DFT results

compound & space group & system & functional & remark & result & lab value \\
\hline
perovskite-type RbNbO3 & Amm2 & biaxially strained by -4.5% in the (001) plane & GGA-PBE & - & calculated E_g 3.0 eV & - \\
tetragonal ZrOS & P4/nmm & - & PBEsol+U & - & mean atomic volume 13 Å³/atom & ZrOS (P213): volume = 15.40 Å³/atom (diffraction) \\
Ga4AlPAs4 & R3m & - & GGA-PBEsol & - & harmonic average of the effective mass of holes over crystal directions 0.124 m_e & - \\
InAlO3 & R32 & under biaxial strain of -4.5% in the (0001) plane, other dimensions fixed & GGA-PBEsol & - & average nearest-neighbor distance ⟨d_NN⟩ 1.913 Å; d_min(O–first shell) 1.860 Å; maximum first-shell O–neighbour separation r_max 2.010 Å & - \\
Ga3BSb4 & P3m1 & - & GGA-PBE & doubtful: it includes the strain energy of another functional's geometry & heat of formation 0.1 eV per atom & - \\
HfZr2N3 & P-3m1 & - & r²SCAN & - & mean atomic volume 12 Å³/atom & - \\
CaCoO2 & P4/mmm & - & GGA-PBE & - & mean density of states in a window of roughly ±0.2 eV centred on E_F 0.768 states/eV per atom; ⟨v_F⟩ 2.694 10⁵ m/s; near-E_F spin polarization -74.56 %; maximum spin magnetic moment on a single atom 1.717 μB & - \\
MnCo4Ni3 & P-4m2 & - & MEAM (force field) & - & lowest ω_opt(Γ) (< 0 if imaginary) 144.7 cm^-1 & - \\
Ge5SnSiC5 & Pm & -1% uniaxial deformation along [010] & GGA-PBEsol & - & maximum first-shell C–neighbour separation r_max 2.096 Å; average transverse strain 0.140 % & - \\
rocksalt NaH & - & - & LDA & - & calculated E_g 3.4 eV & - \\
Al2InN3 & Cmc21 & biaxially strained by +1.5% in the (001) plane & GGA-PBE & - & strain energy 6.027 meV atom⁻¹; average in-plane stress (tensile positive) 5.174 GPa & - \\
SnTiO4 & F-43m & - & GGA-PBE & - & heat of formation -2.1 eV per atom & - \\
Ni3Sn2Sb2 & C2/m & biaxially strained by +2% in the (001) plane & GGA-PBE & - & a-axis lattice constant 12.59 Å; cell parameter along the b axis 4.177 Å; unit cell dimension c 5.217 Å; mass density 8.163 g/cm³; average nearest-neighbor distance ⟨d_NN⟩ 2.622 Å; d_min(Sn–first shell) 2.666 Å & - \\
Sn3N4 & I-43d & - & WC & - & calculated E_g (direct) 0.353 eV & Sn3N4 (γ, spinel, Fd-3m): band gap = 1.6 eV (direct, approximate) \\
LaAl2 & P6/mmm & - & LDA & - & heat of formation -0.5 eV per atom & LaAl2 (Fd-3m): formation enthalpy = -36 kcal/mol (298 K) \\
Ga2AlSb3 & Cc & - & PBE0 & doubtful: it includes the strain energy of another functional's geometry & ΔE relative to the Imm2 configuration -0.015 meV atom⁻¹ & - \\
Fe2CoMn & R-3m & - & PET-OMat-S (machine-learned potential) & - & mean atomic volume 11 Å³/atom & - \\
CaHfPd4P4 & C2/m & - & r²SCAN & - & a-axis lattice constant 11.00 Å; cell parameter along the b axis 3.974 Å; unit cell dimension c 8.247 Å; mass density 7.602 g/cm³; average nearest-neighbor distance ⟨d_NN⟩ 2.392 Å; β angle of the conventional unit cell 111.5 ° & - \\
Ni2AgSn & Fm-3m & - & GGA-PBE & - & heat of formation -0.1 eV per atom & - \\
InSbSe3 & R3m & +0.75% biaxial strain in the (0001) plane & r2SCAN+D3(BJ) & - & a-axis lattice constant 4.031 Å; unit cell dimension c 28.19 Å; mass density 5.946 g/cm³; average nearest-neighbor distance ⟨d_NN⟩ 2.763 Å; d_min(In–first shell) 2.672 Å; maximum first-shell In–neighbour separation r_max 2.920 Å & unstrained InSbSe3 (α, orthorhombic): density = 6.07 g/cm³ \\
TaWSe4 & P-6m2 & - & rVV10 & - & lowest ω_opt(Γ) (< 0 if imaginary) 18.67 cm^-1 & - \\
Ga2AlN3 & R3 & biaxially strained by +2.4% in the (0001) plane & GGA-PBE & - & static relative permittivity 11 & - \\
MgSnN2 & P3m1 & - & PBE+D3(BJ) & doubtful & C44 42.61 GPa; Poisson's ratio from the Hill-averaged bulk and shear moduli 0.299; polycrystalline longitudinal sound velocity 6.070 km s⁻¹; isotropic aggregate V_S 3.251 km s⁻¹; Debye temperature derived from elastic moduli 443.6 K & - \\
Al5InSb6 & P31m & biaxially strained by +1% in the (0001) plane & LDA & - & strain energy 2.138 meV atom⁻¹; average in-plane stress (tensile positive) 1.158 GPa & - \\
TiS & P4/nmm & same cell size and shape as ZrS & r²SCAN & - & mean density of states in a window of roughly ±0.2 eV centred on E_F 0.863 states/eV per atom; ⟨v_F⟩ 4.197 10⁵ m/s & - \\
ZrSiS & P4/nmm & - & GGA-PBE & - & mean atomic volume 17 Å³/atom & volume = 16.95 Å³/atom (diffraction) \\
ScAlO3 & Imma & - & r²SCAN & - & calculated E_g 4.0 eV & - \\
LaYAl2O6 & I-42m & biaxially strained by -3% in the (001) plane & GGA-PBE & - & ε_zz (z normal to the (001) plane) 2.430 % & - \\
LaOH & Fddd & - & GGA-PBE & - & maximum first-shell H–neighbour separation r_max 2.410 Å & - \\
PbFe2O4 & Ama2 & - & GGA-PBE & not the ground state & magnetic moment 1.4 Bohr magnetons per atom & - \\
hexagonal La2O3 & P-3m1 & +3% biaxial strain in the (0001) plane, other dimensions held & PET-OMat-S+D3(BJ) (machine-learned potential) & without LO-TO splitting & ω_max(Γ) 419 cm^-1 & unstrained La2O3 (P-3m1): highest zone-centre phonon = 408 cm⁻¹ (single crystal, Raman spectroscopy) \\
Pd2Ni2AuIn5 & Pm & biaxially strained by -1% in the (001) plane & GGA-PBEsol & - & average in-plane stress (tensile positive) -1.404 GPa & - \\